K2LiAgThO4 (Cm) / HSE06 / V/N 16.9 A^3/atom
AlBNP (Pmm2, No. 25) / LDA / V/N 10.9 A^3/atom
NbMoRh2Pt2Zn2 (C222) / r2SCAN / V/N 14.6 A^3/atom
FePtAl2 (P4/mmm, No. 123) / LDA / V/N 12.5 A^3/atom
ordered In2.5Ga0.5S4 (I-4, No. 82), uniaxial strain ∥ [110]: -2% / r2SCAN+D3(BJ)-ATM / V/N 22.3 A^3/atom
bismuth telluride (Bi2Te3) (C2/m, No. 12) / r2SCAN+D3(BJ) / V/N 35.0 A^3/atom [observed: Bi2Te3 (R-3m): volume = 33.95 Å³/atom (diffraction)]
NaZn2GaO4 (I-42m, No. 121) / HSE06 / V/N 12.4 A^3/atom
ZnAsS (Pmn2_1, No. 31) / r2SCAN / V/N 18.9 A^3/atom
Ti4NiPd (P4/mmm) / BEEF-vdW / V/N 15.5 A^3/atom
KCdTlCl6 (P312, No. 149) / MS-PBEl / V/N 32.6 A^3/atom
Sr2Ca2Bi2S (I4/mmm, No. 139), uniaxial strain ∥ [001]: -3% / PET-MAD-S 1.6 (machine-learned potential) / V/N 33.6 A^3/atom
AgNi4Sn (F-43m, No. 216) / r2SCAN / V/N 13.1 A^3/atom
Mg5ZnO6 (P-3m1), +2.25% biaxial strain in the (0001) plane / r2SCAN / V/N 9.7 A^3/atom
KAgZn3S4 (Cm, No. 8) / LDA / V/N 20.3 A^3/atom
NbIr (P2/m, No. 10) / LDA / V/N 15.4 A^3/atom [observed: NbIr (P4/mmm): volume = 15.66 Å³/atom (diffraction)]
YNiIn2 (Cmcm, No. 63) / HSE06 / V/N 20.6 A^3/atom [observed: volume = 20.52 Å³/atom (diffraction)]
AlInSi2S6 (Cm) / PET-MAD-S 1.6+D3(BJ) (machine-learned potential) / V/N 20.7 A^3/atom
Ag4Zn2Si2Se3S5 (P1) / r2SCAN / V/N 22.1 A^3/atom
ordered AlAs0.8Sb0.2 (I-4m2, No. 119) / PET-OMAD-S (machine-learned potential) / V/N 24.1 A^3/atom
InAuSb2 (P3m1, No. 156) / PBEsol / V/N 31.1 A^3/atom
AgAu2In (P4/mmm) / r2SCAN / V/N 18.5 A^3/atom
GaAlNP (P3m1, No. 156) / vdW-DF-cx / V/N 15.5 A^3/atom
Li2BaZrO4 (I-42m, No. 121) / HSE06 / V/N 14.1 A^3/atom
AsPO2F2 (P1, No. 1) / SevenNet-0+D3(BJ) (machine-learned potential) / V/N 16.0 A^3/atom
strontium nitride (Sr3N2) (C2/m, No. 12) / optPBE-vdW / V/N 21.8 A^3/atom
IrPdSi (F-43m) / PET-OMat-S (machine-learned potential) / V/N 15.2 A^3/atom
DyCu4In (F-43m, No. 216) / r2SCAN / V/N 15.5 A^3/atom
Sr3Zn3BiAs2H3 (R3) / HSE06 / V/N 20.1 A^3/atom
cubic tungsten trioxide, biaxial ε∥ = +2.4%, (111) plane / HSE06 / V/N 13.8 A^3/atom [observed: unstrained WO3 (P21/c): volume = 13.22 Å³/atom (diffraction)]
Rh4Ni (I4/m, No. 87) / HSE06 / V/N 13.0 A^3/atom
Au2PdZn (P4/mmm, No. 123) / HSE06 / V/N 15.9 A^3/atom
Ag2HgSnS3Se (Cm), +1% uniaxial strain along [010] / PET-MAD-S 1.6 (machine-learned potential) / V/N 25.6 A^3/atom